Calculated properties

Task: estimate the r2SCAN+rVV10 result for magnesium telluromolybdate (MgMoTeO$_{6}$) in P2$_{1}$2$_{1}$2, #18.
Answer: volume 12.9 Å³ per atom
Measurements on it find a volume of 13.12 Å³/atom (296 K, diffraction).

Task: estimate the r2SCAN result for Na$_{2}$Zn$_{16}$Al in R3m, #160.
Answer: volume 15.8 Å³ per atom

Task: estimate the PBE0 result for Rb2BaO2 in Pbcn.
Answer: volume 25.9 Å³ per atom

Q: What does r2SCAN give for Co7Ni2 in P-31m?
A: The volume is 10.7 Å³ per atom.